DFT results

- ordered Si0.5Ge0.5 [Pmm2]: DFT (PBE) volume 22.1 Å³ per atom
- kyanite (Al2SiO5) [P-1]: vdW-DF theoretical widest gap near the Fermi level 5.901 eV, theoretical gap between filled and empty levels 5.901 eV; vs observed: band gap 9.4 eV (kyanite, 300 K, normal-incidence specular reflectance)
- CrBr3 [R-3], sheet, 2 layers: DFT-LDA cleavage energy 0.24 J/m²
- NiBr2 [R-3m], atomically thin sheet, number of layers: 1: LDA (VWN) theoretical band gap 0.43 eV; vs observed: NiBr2 (R-3m): band gap 3.4 eV (film, 1 layer, 6 K, constant-current STS)